Computed values

At the HSE12s level, Ba2Zr2S5 (P4/mmm) shows a theoretical E_gap of 0.00 eV.

At the r²SCAN level, Sr2CrNbO6 (Fm-3m) (spins ferromagnetic) shows an a-axis length of 7.895 Å, a crystallographic density D_x of 5.616 g/cm³ and a mean nearest-neighbour distance of 2.136 Å. As measured, Sr2CrNbO6 (Fm-3m) has a = 7.89 Å.

According to rev-vdW-DF2, Bi3SbSe2Te4 (No. 6) has an average volume per atom of 32.4 A^3/atom.

According to PBEsol, nickel manganese antimonide (Ni2MnSb) (No. 123) has an electronic DOS in a window of about ±0.4 eV centered on the Fermi energy of 0.708 states/eV per atom, a spin polarisation of the electronic states near the Fermi level of 0.74 %, a maximum atom-resolved spin moment of 3.338 Bohr magnetons and an energy relative to the Fm-3m ordering of 116.5 meV atom⁻¹.

According to PBEsol, InHf2C MAX phase has an average volume per atom of 17.3 A^3/atom.

At the r²SCAN level, the Mg-Tl compound Mg7Tl (No. 187) shows an electronic DOS in a window of about ±0.2 eV centered on the Fermi energy of 0.386 states/eV per atom.

At the PBEsol level, the Co-Cu-Al-In compound Co6Cu3AlIn2 (No. 12) shows a theoretical E_gap of 0.00 eV.

According to PBEsol, HfLiNaTeO6 (No. 146) has an electron band mass of 0.60 m_0.